Calculations on AlGaO3 (R-3, #148) with GLLB-SC yield a calculated minimum direct energy gap of 6.330 eV. In experiments on AlGaO3 (alloy, R-3c), the band gap is 6.45 eV (film, XPS energy-loss onset).
Calculations on Ge (Ia-3) with PBE yield an electronic density of states near the Fermi level (within about 0.4 eV) of 0.192 states/eV per atom.
Calculations on Mn2NH (R-3m, #166) with PBE yield an electronic density of states near the Fermi level (within about 0.4 eV) of 0.553 states/eV per atom, a spin polarisation near the Fermi level of -8.16 % and a largest local spin magnetic moment μ_spin of 1.687 Bohr magnetons.
Calculations on the (010) surface plane of GaIn2AsSb2 (Imm2, #44) (13.3 Å slab) with LDA yield a work function of 4.65 eV.
Calculations on paraelectric TaLiO3 with PBEsol yield a mean atomic volume of 10.6 Å³/atom. Experiment gives TaLiO3 (R3c) a volume of 10.56 Å³/atom (diffraction).
With PBEsol, we obtain for CdMg3F8 (Pm-3m, #221) a theoretical density of 4.312 g/cc, an average nearest-neighbor distance of 2.177 Å, a unit cell dimension a of 5.064 Å, a mean Cd–neighbor distance (8 nearest neighbors) of 2.272 Å and a mean Mg–neighbor distance (8 nearest neighbors) of 2.168 Å.
With r2SCAN+rVV10, we obtain for a nanosheet of WNbTaS6 (Cm, #8) (1L) (remark: doubtful: it includes the strain energy of another functional's geometry) a ΔEf of -1.12 eV atom⁻¹.
Calculations on the (11-20) surface plane of In2NP (P3m1, #156) (5.8 Å slab) with LAK (remark: doubtful: it includes the strain energy of another functional's geometry) yield a surface energy γ of 0.67 J m⁻².
Calculations on AgBaAs (P63/mmc, #194) with optB88-vdW (remark: doubtful: it includes the strain energy of another functional's geometry) yield a ΔEf of -0.85 eV atom⁻¹.
With optB88-vdW, we obtain for a sheet of TaMoS4 (Cm) (1 layer) a cleavage energy Ecl of 0.48 J m⁻².
With PBE+D3(BJ), we obtain for the (0001) surface plane of alpha-Ga2O3 (6.8 Å slab) (remark: doubtful: it includes the strain energy of another functional's geometry) a surface energy γ of 1.42 J m⁻².
With r²SCAN, we obtain for AlGa3InP2As3 (Cm, #8) a mean atomic volume of 22.8 Å³/atom.
Calculations on an antimony substitutional on selenium (Sb_Se) in 1T-HfSe2 (1 in every 18 substituted) with r2SCAN+D3(BJ) (remark: doubtful) yield a substitution energy E_sub of 2.88 eV.
Calculations on GaAlN2 (P3m1, #156) with PBE0@PBE yield a calculated Eg of 4.77 eV.
With PBEsol, we obtain for the (11-20) surface of Ga2AlP2As (P3m1) (5.9 Å film) an electron affinity χ of 5.10 eV.
Calculations on the (110) surface of Ga2PAs (C2/m) (7.6 Å film) with PBEsol+D3+SOC (remark: doubtful) yield a work function of 5.13 eV.